First-principles data

## AgIrCl6 in C2, at T = 300 K
r2SCAN+rVV10 results
lattice thermal conductivity (a): 1.4 W/(m K)
lattice thermal conductivity (b): 1.3 W/(m K)
lattice thermal conductivity (c): 0.68 W/(m K)

## SrSn3S4 in Pm
r2SCAN and r2SCAN+rVV10 results
electronic permittivity: 11.0
ionic permittivity: 18.9
refractive index: 3.31
birefringence: 0.387
reflectance below the gap: 0.287
electronic polarisability: 36.5 Å³ per formula unit

## ZnIn2Se2S2 in C2
r2SCAN and r2SCAN+rVV10 results
remark: signs depend on the cell's orientation
Pockels coefficient (r12): 4.20 pm/V
Pockels coefficient (r32): -3.55 pm/V
Pockels coefficient (r61): 3.33 pm/V
Pockels coefficient (r43): -3.32 pm/V
Pockels coefficient (r41): -0.14 pm/V
Pockels coefficient (r22): 0.09 pm/V

## HfVO4F in C2/m, electrons
HSE06 with spin–orbit coupling results
highest power factor over relaxation time (300 K): 5.6 ×10¹⁰ W/(m K² s)
highest power factor over relaxation time (600 K): 13 ×10¹⁰ W/(m K² s)
highest power factor over relaxation time (900 K): 19 ×10¹⁰ W/(m K² s)

## WMoSe4 in Cmm2
r2SCAN+rVV10 results
remark: has imaginary modes
most imaginary phonon frequency: -16 cm-1
highest phonon frequency: 344 cm-1
highest longitudinal phonon frequency at gamma: 343 cm-1

## Hf2ZrGeO8 in I-42m
DFT-r2SCAN results
remark: signs depend on the cell's orientation
Pockels coefficient (r41): -1.68 pm/V
Pockels coefficient (r63): -0.91 pm/V

## CuInS2 (copper indium sulfide) in Pna2_1, electrons
HSE06 with spin–orbit coupling results
Seebeck coefficient at 600 K (doping 1e+18 per cm³): -346 μV/K
Seebeck coefficient at 600 K (doping 1e+19 per cm³): -165 μV/K
Seebeck coefficient at 600 K (doping 1e+20 per cm³): -53 μV/K

## CaGa2As2 in R-3m
HSE06 with spin–orbit coupling results
undoped Seebeck coefficient with scattering by density of states (300 K): 555 μV/K
undoped Seebeck coefficient with scattering by density of states (600 K): 286 μV/K
undoped Seebeck coefficient with scattering by density of states (900 K): 203 μV/K

## Al7C3N3 in P63mc
DFT-r2SCAN results
mean phonon frequency (Al): 386 cm-1
mean phonon frequency (C): 667 cm-1
mean phonon frequency (N): 555 cm-1

## Cs2LiGaF6 in P-3m1
DFT-r2SCAN results
calculated least direct gap: 7.47 eV

## Ba3DyRu2O9 in P63/mmc
DFT-r2SCAN results
highest phonon frequency: 797 cm-1
mean phonon frequency: 293 cm-1
Debye temperature of the mean phonon frequency: 562 K
widest phonon gap: 55 cm-1
zero point energy: 54.5 meV/atom
isochoric specific heat at 298 K: 0.333 J/(g K)

## BiCdSe2I in C2/m
r2SCAN+rVV10 results
mean phonon frequency (Bi): 73 cm-1
mean phonon frequency (Cd): 84 cm-1
mean phonon frequency (Se): 134 cm-1
mean phonon frequency (I): 75 cm-1

## KAuS in Cmcm, electrons
r2SCAN with spin–orbit coupling results
highest power factor over relaxation time (with a coefficient of at least 100 microvolt per K, 600 K): 12 ×10¹⁰ W/(m K² s)

## BiInAl2S6 in C2/c
r2SCAN with spin–orbit coupling results
undoped carriers of each sign (900 K): 5.7e+15 per cm³

## CoNbO4 in C2/m, at T = 300 K
r2SCAN+U results
lattice thermal conductivity (a): 24 W/(m K)
lattice thermal conductivity (b): 33 W/(m K)
lattice thermal conductivity (c): 24 W/(m K)

## C4H5LiO6 in P21, holes
HSE06 with spin–orbit coupling results
remark: The holes are so heavy that they may hop rather than move in bands, which the calculation assumes
Seebeck coefficient at 600 K (doping 1e+18 per cm³): 824 μV/K
Seebeck coefficient at 600 K (doping 1e+19 per cm³): 626 μV/K
Seebeck coefficient at 600 K (doping 1e+20 per cm³): 427 μV/K
Seebeck coefficient at 600 K (doping 1e+21 per cm³): 225 μV/K

## half-Heusler TaFeSb in F-43m
DFT-r2SCAN results
remark: without LO-TO splitting
highest zone-center phonon frequency: 276 cm-1

## cubic lead titanate
DFT-r2SCAN results
volume: 12 Å³/atom
experiment: PbTiO3 (P4mm): volume 12.62 Å³/atom (298 K, diffraction)

## K2Zn4Mn2Si4O15 in Imm2
r2SCAN+U results
highest phonon frequency: 1095 cm-1
highest longitudinal phonon frequency at gamma: 1091 cm-1
mean phonon frequency: 406 cm-1
Debye temperature of the mean phonon frequency: 779 K
widest phonon gap: 145 cm-1
zero point energy: 75.5 meV/atom

## LiSbS2 in C2/c
DFT-r2SCAN results
highest polar longitudinal frequency: 337 cm-1

## tetragonal CsPb2Cl5 in I4/mcm
r2SCAN+rVV10 results
nearest neighbours (Pb–Cl): 2.78 Å
nearest neighbours (Cs–Cl): 3.54 Å

## CsErSiS4 in P2_12_12_1
r2SCAN+rVV10 and r2SCAN results
remark: signs depend on the cell's orientation
piezoelectric stress coefficient (e14): 0.01 C/m²
piezoelectric stress coefficient (e25): 0.02 C/m²
piezoelectric stress coefficient (e36): -0.04 C/m²

## Gd4B4O11F2 in C2/c
r2SCAN and HSE06 results
strongest infrared line: 1272 cm-1
strongest infrared line's intensity: 2902 km/mol
total infrared intensity: 17793 km/mol
highest polar longitudinal frequency: 1402 cm-1

## rhombohedral tricalcium silicate in R3m
DFT-r2SCAN results
strongest Raman line: 885 cm-1
strongest Raman line percent of area: 15
strongest Raman line efficiency: 11 ×10⁻⁹ per cm per sr
total Raman efficiency: 73 ×10⁻⁹ per cm per sr
mean electronic permittivity: 3.09

## IrSbSe in Pca21, electrons
HSE06 with spin–orbit coupling results
highest power factor over relaxation time (with a coefficient of at least 100 microvolt per K, 300 K): 3.1 ×10¹⁰ W/(m K² s)
highest power factor over relaxation time (with a coefficient of at least 100 microvolt per K, 600 K): 15 ×10¹⁰ W/(m K² s)

## CaZn3(CO3)4 in R32
DFT-r2SCAN results
calculated least direct gap: 4.82 eV

## SrO3 in Aea2, electrons
r2SCAN with spin–orbit coupling results
Seebeck coefficient at 900 K (doping 1e+18 per cm³): -698 μV/K
Seebeck coefficient at 900 K (doping 1e+19 per cm³): -500 μV/K
Seebeck coefficient at 900 K (doping 1e+20 per cm³): -307 μV/K
Seebeck coefficient at 900 K (doping 1e+21 per cm³): -151 μV/K

## C11b molybdenum disilicide, electrons
HSE06 with spin–orbit coupling results
Seebeck coefficient at 300 K (doping 1e+18 per cm³): 2 μV/K
Seebeck coefficient at 300 K (doping 1e+19 per cm³): 2 μV/K
Seebeck coefficient at 300 K (doping 1e+20 per cm³): 2 μV/K
Seebeck coefficient at 300 K (doping 1e+21 per cm³): 0 μV/K

## 2H-silver ferrite
r2SCAN+U results
rms displacement along one axis at 0 K (Ag): 0.041 Å
rms displacement along one axis at 0 K (Fe): 0.040 Å
rms displacement along one axis at 0 K (O): 0.053 Å

## half-Heusler LiGaSi, electrons
HSE06 with spin–orbit coupling results
Seebeck coefficient at 600 K (doping 1e+18 per cm³): -435 μV/K
Seebeck coefficient at 600 K (doping 1e+19 per cm³): -374 μV/K
Seebeck coefficient at 600 K (doping 1e+20 per cm³): -189 μV/K
Seebeck coefficient at 600 K (doping 1e+21 per cm³): -80 μV/K

## HgCdS2 in P3m1, electrons
HSE06 with spin–orbit coupling results
Seebeck coefficient at 900 K (doping 1e+18 per cm³): -368 μV/K
Seebeck coefficient at 900 K (doping 1e+19 per cm³): -185 μV/K
Seebeck coefficient at 900 K (doping 1e+20 per cm³): -65 μV/K

## monoclinic double perovskite Sr2CaMoO6, holes
r2SCAN with spin–orbit coupling results
remark: The holes are so heavy that they may hop rather than move in bands, which the calculation assumes
Seebeck coefficient at 900 K (doping 1e+18 per cm³): 906 μV/K
Seebeck coefficient at 900 K (doping 1e+19 per cm³): 708 μV/K
Seebeck coefficient at 900 K (doping 1e+20 per cm³): 510 μV/K
Seebeck coefficient at 900 K (doping 1e+21 per cm³): 312 μV/K